First-principles data

We ran HSE06+D3 on orthorhombic C₂Cl₄N₃P (space group Cmcm, No. 63) (under an applied pressure of 1 GPa) and found that its length of lattice vector a is 6.979 Å, its lattice parameter b is 12.69 Å, its c-axis lattice parameter is 8.494 Å, its ρ_calc is 2.108 g/cm³, its mean nearest-neighbour distance is 1.550 Å and its shortest P–X distance (X in the first shell) is 1.607 Å. When Ni5Cu7 (space group P3m1) (+2.4% biaxial strain in the (0001) plane) is calculated with vdW-DF2, the electronic density of states near the Fermi level (within about 0.4 eV) is 0.962 states/eV per atom, the spin polarization near the Fermi level is -30.07 % and the largest local spin magnetic moment μ_spin is 0.418 Bohr magnetons. We ran DFT (r2SCAN) on monoclinic La₄GeAsSe₂ (space group P2/m, No. 10) and found that its cell volume per atom is 29.6 A^3/atom. When tetragonal LaYAl₂O₆ (lanthanum yttrium aluminum oxide) (space group P4/mmm, No. 123) is calculated with hybrid DFT (HSE06), the theoretical Eg is 4.61 eV. When hexagonal titanium digermanide (space group P6₂22, No. 180) is calculated with DFT (r2SCAN), the cell volume per atom is 15.8 A^3/atom. When TiGe2 (Fddd) is measured, the volume is 15.97 Å³/atom (diffraction). When rhombohedral In₂Al₅P₃Sb₄ (space group R3m, No. 160) is calculated with PET-OMat-S (machine-learned potential) (remark: without LO-TO splitting), the maximum zone-center phonon frequency (no LO-TO splitting) is 416 cm⁻¹. We ran EAM (force field) on orthorhombic TiTaPt₂AlCu₃ (space group Pmm2, No. 25) (-3% isotropic strain within the (001) plane) (remark: doubtful: it relaxed to a cell whose proportions differ from the given one's by over 8%) and found that its cell volume per atom is 14.0 A^3/atom. We ran DFT (LDA) on monoclinic MnAu₃Ga intermetallic (space group P2₁/m, No. 11) (opposite spins on successive (010) layers) (remark: doubtful: it includes the strain energy of another functional's geometry) and found that its energy difference ΔE with respect to the ferromagnetically initialised state is 25.00 meV per Mn atom.